First-principles data

crystal & symmetry & system & functional & remark & result & experimental value \\
\hline
BiSbSTeSe & Cm & - & SCAN & - & mean electron effective mass 0.40 m_e & - \\
Cu3Au-type TiPt$_{3}$ & - & Ce$_{Ti}$, sublattice concentration 1/8 & MS1 & - & density of states within about 0.4 eV of the Fermi level 0.800 states/eV per atom & - \\
RbZn$_{2}$BO$_{3}$Br$_{2}$ & No. 155 & - & r²SCAN+D3(BJ)-ATM & - & calculated widest gap near the Fermi level 4.330 eV; calculated gap between filled and empty levels 4.330 eV & optical gap 5.79 eV (UV absorption edge) \\
NaCl-type MgSe & - & Bi$_{Se}$, sublattice concentration 1/27 & DFT-PBEsol & - & calculated widest gap near the Fermi level 0.790 eV; calculated gap between filled and empty levels 0.000 eV & undoped MgSe (zinc blende, F-43m): band gap 4.05 eV (300 K) \\
BaN6 & P21/m & - & DFT (LDA) & doubtful: it includes the strain energy of another functional's geometry & formation energy -0.49 eV/atom & formation enthalpy -22.3 kJ/mol (monoclinic, 298 K) \\
Cr$_{2}$Cu$_{2}$SbS$_{6}$ & No. 12 & - & MACE-MPA-0 (machine-learned potential) & - & highest zone-centre vibration of the computed cell 408.9 cm⁻¹ & - \\
GaAl$_{6}$As$_{6}$Sb & No. 8 & neutral H$_{i}$, 42-atom cell, μ$_{i}$ = μ$_{i}$(pure element) & rev-vdW-DF2 & doubtful: it includes the strain energy of another functional's geometry & formation energy 1.48 eV & - \\
La$_{3}$Sb$_{2}$S & No. 164 & neutral Sb$_{i}$, simulation box of 24 atoms & DFT-HSE06 & doubtful: the average over energy may be far from the value at the Fermi level itself, and can even change the other way & density of states within about 0.4 eV of the Fermi level 0.185 states/eV per atom & - \\
Ge$_{2}$Si & No. 4 & neutral Vac$_{Ge}$ (site 4 of 4), simulation box of 24 atoms & MS2 & - & calculated gap between filled and empty levels 0.000 eV & - \\
La$_{8}$Al$_{2}$Sb$_{2}$Se$_{3}$S & No. 12 & - & HSE12s & - & density of states within about 0.4 eV of the Fermi level 0.391 states/eV per atom & - \\
TaNbC$_{2}$ & No. 187 & Cr$_{Nb}$, sublattice concentration 1/8 & DFT-r2SCAN & doubtful & net spin moment of the cell 2.479 μB & - \\
Hf$_{3}$ZrSeTe$_{7}$ & - & 2D slab & DFT-HSE06 & - & calculated widest gap near the Fermi level 0.266 eV; calculated gap between filled and empty levels 0.266 eV & - \\
Si4C & Imm2 & Bi substituting for Si (site 2 of 5), 1 in 40 & BEEF-vdW & doubtful: it includes the strain energy of another functional's geometry & substitution energy 3.33 eV & - \\
Ni$_{6}$HfGe$_{4}$ & No. 187 & Au$_{Ni}$ (11-fold site), sublattice concentration 1/18 & r²SCAN+rVV10 & - & density of states within about 0.4 eV of the Fermi level 0.465 states/eV per atom & - \\
BaIrGa2 & P63/mmc & (10-10) surface, 11.1 Å film & r²SCAN+D3(BJ)-ATM+SOC & - & calculated band gap 0.00 eV & - \\
Ba$_{2}$Au & No. 164 & Ag$_{Au}$, sublattice concentration 1/9 & DFT-PBEsol & - & substitution energy 1.17 eV & - \\
Sc$_{2}$Cu$_{3}$Ga & No. 166 & Al$_{Ga}$, sublattice concentration 1/4 & optB88-vdW & - & density of states within about 0.4 eV of the Fermi level 0.855 states/eV per atom & - \\
Nb$_{13}$Pd$_{3}$ & No. 38 & Mo$_{Nb}$ (site 5 of 7), sublattice concentration 1/26 & DFT-r2SCAN & - & density of states within about 0.4 eV of the Fermi level 0.855 states/eV per atom & - \\
Ga2PBi & I-42d & (110) surface, 8.3 Å film & WC & - & electron affinity 3.86 eV & - \\
Nb$_{6}$VPd & No. 139 & Cu$_{Pd}$, sublattice concentration 1/4 & DFT-r2SCAN & - & lattice constant a 4.604 Å; lattice constant c 12.84 Å; mean distance from the doped site to its 8 nearest neighbours 2.762 Å; change in volume per atom -0.435 % & - \\
TaIrO$_{4}$ & No. 12 & - & DFT-r2SCAN & - & lattice constant a 12.49 Å; lattice constant b 3.986 Å; lattice constant c 6.696 Å & - \\
Nb$_{2}$Mn$_{2}$Ni$_{2}$AlGa & No. 115 & - & HSE12 & doubtful: the run may have ended in a false, metastable or unconverged electronic or spin state & density of states within about 0.4 eV of the Fermi level 0.451 states/eV per atom & - \\
InGaAs2 & Pmc21 & (010) surface, 7.2 Å film & DFT-HSE06 & - & mean distance to the nearest neighbour 2.527 Å; distance between the film's outermost nuclei 5.274 Å; shortest distance between two atoms 2.506 Å & - \\
HfZrCu6 & R-3 & (11-20) surface, 11.1 Å film & vdW-DF3-opt2 & - & density of states within about 0.2 eV of the Fermi level 0.492 states/eV per atom & - \\